Calculated properties

With PET-OMat-S (machine-learned potential), we obtain for Nb₂O₅ (Pbam) (+0.75% equibiaxial strain in (010)) an atomic volume of 18.6 Å³ per atom. Experimentally, unstrained Nb2O5 (C2/c) has a volume of 11.91 Å³/atom (diffraction).

Calculations on W₂PtGe₅ (P4/mmm) with DFT-r2SCAN yield a mean density of states in a window of roughly ±0.2 eV centred on EF of 0.704 states/eV per atom.

Calculations on Nb₃W₂Mo₂ (Fmm2) with PET-OMat-S (machine-learned potential) yield a VRH shear modulus G of 74.41 GPa, an E_VRH of 200.6 GPa, a Poisson's ratio (Voigt–Reuss–Hill average) of 0.348, a longitudinal sound velocity vl (polycrystalline) of 5.210 km/s, a S-wave velocity of the polycrystalline material of 2.516 km/s and a θD^el of 328.0 K.

Calculations on InLiO (P4/mmm) (at p = 10 GPa) with DFT-PBEsol yield a lowest zone-center optical phonon frequency (negative if imaginary) of 75.67 cm^-1.

With DFT-PBE, we obtain for SnZnO₂ (P3m1) an average electron effective mass of 0.64 m_e.

Calculations on Fe₆PtNi (P4/mmm) with PBE+rVV10L yield a magnetic moment per atom of 2.17 μB per atom.

Calculations on In₃Ga₂P₃As₂ (R3m) (at p = 3 GPa) with SevenNet-0 (machine-learned potential) yield a lowest zone-center optical phonon frequency (negative if imaginary) of 34.15 cm^-1.

With DFT-PBE, we obtain for InC (Fm3̄m) an atomic volume of 14.0 Å³ per atom.

With MACE-MPA-0 (machine-learned potential), we obtain for Sn₆O (P3̄1m) (remark: doubtful: it includes the strain energy of another functional's geometry) a heat of formation of -0.15 eV atom⁻¹.

With DFT-PBEsol, we obtain for RbYCdN2 (P222) (-2.4% biaxial strain in the (100) plane) an atomic volume of 23.0 Å³ per atom.

Calculations on MgCuF₄ (Cmmm) with SevenNet-l3i5 (machine-learned potential) yield an atomic volume of 11.5 Å³ per atom.

With DFT-r2SCAN, we obtain for La₄Al₃FeO₁₂ (Im3̄m) a magnetic moment per atom of 0.05 μB per atom.